NbSnS3Se (Cm), sheet, 2 layers by r2SCAN+D3(BJ) -> work function φ 5.62 eV
VAsO5 (Pmn21), P substituting for As, 1 in 4 by HSE03 -> computed maximum gap around the Fermi energy 2.662 eV, computed HOMO-LUMO gap 2.662 eV
Al2AsSb (C222, no. 21), neutral Sb on the As site (SbAs) (site 2 of 2), 24-site supercell, all Δμ = 0 relative to the elemental phases by DFT (PBEsol) -> defect formation energy 0.80 eV
TiNiCu (I4mm), (110) surface, 11.1 Å film by DFT (PBEsol) -> N(E) within ~0.2 eV of EF 0.655 states/eV per atom
ZrHfSe4(100) slab (I-4m2, no. 119), 5.3 Å thick film by DFT (PBEsol) -> ionization potential (IP) 5.83 eV
In2AlGaS6 (R3, no. 146) by DFT (PBEsol) -> average electron effective mass 0.11 m₀
Cu3In2AlO6(100) slab (C2/m, no. 12), 14.1 Å thick film by DFT (PBEsol) -> mean nearest-neighbour distance 1.870 Å, film thickness measured between the outermost atomic centers 13.49 Å, shortest interatomic distance 1.784 Å
zinc-blende gallium antimonide (F-43m, no. 216), Zn atom occupying a Ga lattice site (ZnGa), 1 of 16 replaced by DFT (PBE) (remark: doubtful) -> substitution energy E_sub 0.26 eV
TaMo4(110) slab (I4/m, no. 87), 14.9 Å thick film by DFT-LDA -> N(E) within ~0.2 eV of EF 0.599 states/eV per atom
FePtNi(100) slab (Imm2, no. 44), 4.0 Å thick film by DFT (PBE) -> mean nearest-neighbour distance 2.468 Å, film thickness measured between the outermost atomic centers 2.690 Å, shortest interatomic distance 2.356 Å
Nb2AlC MAX phase(10-10) slab, 10.7 Å thick film by r2SCAN meta-GGA -> work function φ 4.09 eV
alpha-germanium telluride by MACE-MPA-0 (machine-learned potential) -> V/N 28.6 Å³ per atom; vs measured: GeTe (Fm-3m): volume = 27.27 Å³/atom (diffraction)
PtNi2 (P-3m1), (10-11) surface, 10.7 Å film by DFT (PBE) -> net magnetic moment μ 0.56 Bohr magnetons per atom
Nb2STe2Se, two-dimensional crystal by DFT (PBEsol) -> work function φ 5.09 eV
Rb2NiTe2(010) slab (Immm, no. 71), 12.3 Å thick film by DFT (PBE) -> work function φ 3.65 eV
OsRuB4 (Pmm2, no. 25) by DFT (PBEsol) -> cell length a 2.857 Å, lattice constant b 4.649 Å, c 4.042 Å, volumetric mass density 10.35 g/cm^3, mean nearest-neighbour distance 1.932 Å, shortest interatomic distance 1.813 Å
TaGe2Sb(11-20) slab (R3m, no. 160), 5.5 Å thick film by DFT (PBE) -> work function φ 4.35 eV
GaAlPAs (Pmm2, no. 25), In atom occupying a Ga lattice site (InGa), 1 of 8 replaced by PET-MAD-S 1.6 (machine-learned potential) -> substitution energy E_sub 0.30 eV
TiMo(100) slab (Cmmm, no. 65), 7.8 Å thick film by EAM (force field) -> surface energy per unit area 2.02 J/m2
CdHgSSe (P3m1, no. 156) by DFT (PBE) -> cell length a 4.307 Å, c 7.047 Å
MnP-type palladium monosilicide(010) slab (Pnma, no. 62), 5.2 Å thick film by r2SCAN meta-GGA -> work function φ 4.62 eV
Li2TaNbO6 (Amm2, no. 38), neutral vacancy on the Li sublattice (VLi), supercell of 30 atoms by DFT (PBE) -> total spin moment ms of the cell 0.998 Bohr magnetons, maximum atom-resolved spin moment 0.164 Bohr magnetons
Rb2TeBr3Cl3 (Fmm2) by r2SCAN meta-GGA -> ε∞ (isotropic average) 3.458, polarization-averaged long-wavelength refractive index 1.859
MoSeTe (P-3m1, no. 164), two-dimensional crystal, 3L by optB88-vdW (remark: doubtful) -> ionization potential (IP) 3.69 eV
Si3CGe2(11-20) slab (P3m1, no. 156), 3.6 Å thick film by DFT (PBE) (remark: doubtful: it includes the strain energy of another functional's geometry) -> surface energy per unit area 0.44 J/m2
BaTe2 (I4/mcm), Cs substituting for Ba, 25% Cs by DFT (PBEsol) -> computed HOMO-LUMO gap 0.000 eV
PaCl5 (C2/c), Hf substituting for Pa, 25% Hf by vdW-DF-cx -> total spin moment ms of the cell 0.999 Bohr magnetons, maximum atom-resolved spin moment 0.331 Bohr magnetons
InAl2P2As (P3m1, no. 156), S atom occupying a P lattice site (SP) (next to 4 Al), 1 of 8 replaced by r2SCAN meta-GGA (remark: doubtful: it includes the strain energy of another functional's geometry) -> substitution energy E_sub 0.48 eV
wurtzite aluminum arsenide(11-20) slab (P6_3mc, no. 186), 8.1 Å thick film by DFT (PBE) -> computed minimum vertical band gap 1.741 eV; vs measured: bulk AlAs (F-43m): smallest direct gap = 3.02 eV
Ga3NPAs (P3m1, no. 156), S atom occupying an As lattice site (SAs), 1 of 4 replaced by PET-OMAD-S (machine-learned potential) -> substitution energy E_sub -1.10 eV
YAlO3 (R32) by r2SCAN meta-GGA -> computed maximum gap around the Fermi energy 4.910 eV, computed HOMO-LUMO gap 4.910 eV
Sr2CuO2I2, La atom occupying a Sr lattice site (LaSr) in a sheet, doped with 12.5% lanthanum by DFT (PBEsol) -> N(E) within ~0.4 eV of EF 0.102 states/eV per atom